Simulation summary

Calculations on TaTiNb₂C₂ in P3m1 with r²SCAN+rVV10 yield a density of electronic states g(E) within roughly 0.4 eV on either side of the Fermi level of 0.507 states/eV per atom.

With PBE, we obtain for the (11-20) surface of PbAl2HfO6 in P-3m1 (5.2 Å film) an ionization energy of 4.75 eV.

With PET-MAD-S 1.6+D3(BJ) (machine-learned potential), we obtain for the (0001) surface plane of B₆P (boron subphosphide) in R3̄m (t_film = 7.9 Å) a surface energy of 3.39 J/m².

Calculations on substitutional Au on the Ni site in half-Heusler NiZnSb (site fraction 1/8) with TPSS yield a density of electronic states g(E) within roughly 0.4 eV on either side of the Fermi level of 0.333 states/eV per atom.

With PBE+D3(BJ), we obtain for the wurtzite aluminum antimonide(112̄0) surface in P6₃mc (t_film = 8.8 Å) a calculated lowest direct band-gap energy E_dir of 1.363 eV. Measurements on bulk AlSb (F-43m) find a smallest direct gap of 2.22 eV.

Calculations on a neutral Si monovacancy (next to 3 Si and 1 Sn) in Si₃Ge₂Sn in P3m1 (24-atom simulation cell) with r2SCAN yield a density of electronic states g(E) within roughly 0.4 eV on either side of the Fermi level of 0.253 states/eV per atom.

Calculations on PdNi3Si4 in Pm with PBEsol yield a density of electronic states g(E) within roughly 0.4 eV on either side of the Fermi level of 0.298 states/eV per atom.

With PBEsol+D3(BJ), we obtain for orthorhombic barium hydride a calculated energy band gap of 2.58 eV.

Calculations on CrGeTe₂ in Pnnm with PET-OMat-S (machine-learned potential) yield a bulk elastic modulus of 47 GPa.

Calculations on the Pb₄SiGe(1 0 1) surface in P4/mmm (t_film = 12.4 Å) with PBE yield a work function Φ of 3.68 eV.

With PET-OMat-S (machine-learned potential), we obtain for the Ga₃ScAl₂N₆(101̄0) surface in P31m (t_film = 14.6 Å) a surface energy of 1.91 J/m².

With optB88-vdW, we obtain for a sheet of tetragonal FeTe in P4/nmm (4 layers) a density of electronic states g(E) within roughly 0.2 eV on either side of the Fermi level of 0.669 states/eV per atom, a spin polarisation of the electronic states near the Fermi level of 12.60 % and a largest local spin magnetic moment μ_spin of 2.122 Bohr magnetons.

With PBEsol, we obtain for Pd3PtGe2Si2 in Pm a density of electronic states g(E) within roughly 0.4 eV on either side of the Fermi level of 0.265 states/eV per atom and a ΔH_mix relative to Pd₂GeSi (Pmn21) and Pt₂GeSi (Pmn21) of -4.653 meV atom⁻¹.

With LDA, we obtain for a neutral W-on-Te antisite in a sheet of WTe2 (36-atom cell) (remark: doubtful) a work function Φ of 4.15 eV.

Calculations on InGaAlAs₃ in Pm with PET-OMat-S+D3(BJ) (machine-learned potential) yield a bulk elastic modulus of 63 GPa.

With PBE, we obtain for PdNi₅ in P2/m a magnetization M of 0.60 Bohr magnetons per atom.